DFT results

1. GaVO4 [I-4]: HISS computed VBM–CBM gap 5.8 eV
2. Cu₂SiS₃ [Cmc2₁]: HSE computed VBM–CBM gap 2.5 eV [experimental value: Cu2SiS3 (phase not stated): band gap = 2.56 eV]
3. NaAgMgSiTe₄ [I4̄]: TASK computed VBM–CBM gap 2.6 eV
4. WTiSi₃C₅ [P3m1]: HSE computed VBM–CBM gap 0.0 eV
5. Al₄N₃P [Pm], biaxial ε∥ = +3%, (001) plane: HSE computed VBM–CBM gap 1.5 eV
6. RbAg₂YCl₆ [R3̄]: r2SCANh+SOC computed VBM–CBM gap 4.6 eV
7. Na₂HgS₂ [I4/mmm]: HSE computed VBM–CBM gap 2.6 eV
8. Si₃GeO₈ [Pmmm]: WC computed VBM–CBM gap 4.1 eV
9. CdZn3Se3Te [P3m1], +1.5% uniaxial strain along [11-20], other dimensions held: r2SCAN+D4 computed VBM–CBM gap 0.2 eV
10. γ-TaNO: GGA-PBEsol computed VBM–CBM gap 2.2 eV [experimental value: optical gap = 2.15 eV (roughly, at an unstated temperature)]
11. TiPtPd [P4/nmm]: HSE12s computed VBM–CBM gap 0.0 eV
12. Mg₂HgZn₂Se₅ [R3m], [112̄0] axis strained uniaxially by +3%: HSE computed VBM–CBM gap 1.4 eV